Q: What does rMS-RPBEl give for a Sc substitutional on Ti (ScTi) in monoclinic Al3Ni2Ru2Ti [Cm] (1 of 4 replaced)?
A: The average DOS within approximately ±0.4 eV of the Fermi level is 0.419 states/eV per atom.

Task: estimate the HISS result for Ta5TiFe2 [P-4m2].
Answer: theoretical Eg 0.0 eV

Task: estimate the r²SCAN+SOC result for a neutral Bi monovacancy (VBi) in tetragonal BiCu3Ba2O6 [P4/mmm] (supercell of 48 atoms).
Answer: average DOS within approximately ±0.4 eV of the Fermi level 0.584 states/eV per atom

Task: estimate the r²SCAN+rVV10 result for a neutral Cu monovacancy (VCu) (site 2 of 2) in tetragonal Cu2NiSi [I-4m2] (supercell of 32 atoms).
Answer: average DOS within approximately ±0.4 eV of the Fermi level 0.421 states/eV per atom

Task: estimate the HSE06 result for a (101) film of Hf3Zn2In (about 12 Å thick ({301} on the underlying tetragonal axes), with Cu for the outermost Zn).
Answer: work function φ 4.0 eV

Task: estimate the HSE12 result for the (10-10) facet of rhombohedral CuRh4Sc3 [R-3m] (film 5.1 angstroms in thickness).
Answer: theoretical Eg 0.0 eV

Task: estimate the r2SCAN result for a neutral Sn vacancy in In5Sn2 [C2/m] (28-atom cell, In-rich).
Answer: E_form 0.1 eV

Task: estimate the HSE06 result for the (0 0 1) facet of monoclinic MnTiO4 [P2/c] (film 9.7 angstroms in thickness) (remark: not the ground state).
Answer: ionization energy 8.0 eV

Task: estimate the TASK result for monoclinic Bi2OS2 [C2/m].
Answer: theoretical direct gap Eg,dir 2.341 eV
In the lab, Bi2OS2 (tetragonal layered, CeOBiS2 type, P4/nmm) shows a band gap of 0.99 eV (powder, diffuse reflectance).

Q: What does r²SCAN+D3(BJ) give for monoclinic Zr2SSeTe2 [Pm]?
A: The theoretical Eg is 0.0 eV.

Q: What does WC give for Y2ScRh3 [P4/mmm] (remark: doubtful)?
A: The average DOS within approximately ±0.2 eV of the Fermi level is 0.399 states/eV per atom.

Task: estimate the HSE06 result for the (010) surface of Ti2GaGe3 [Amm2] (10.9 Å film) (remark: doubtful: it includes the strain energy of another functional's geometry).
Answer: surface energy 1.9 J m-2